Simulation summary

We ran PBEsol+D3(BJ) on monoclinic CsAuClF2 in C2/m, monoclinic (remark: doubtful) and found that its direction-averaged hole mass mh (harmonic mean) is 3.369 m_e.
When undoped SrNb2O6 (P21/c) is measured, the band gap is 4.18 eV (powder, UV-vis diffuse reflectance absorption edge). We ran HSE06 hybrid DFT on S substituting for O (site 5 of 6) in SrNb2O6 in P21/c (1 in 24) and found that its calculated widest band gap in the vicinity of the Fermi level is 3.137 eV and its calculated energy separation between the highest filled and lowest empty states is 3.137 eV.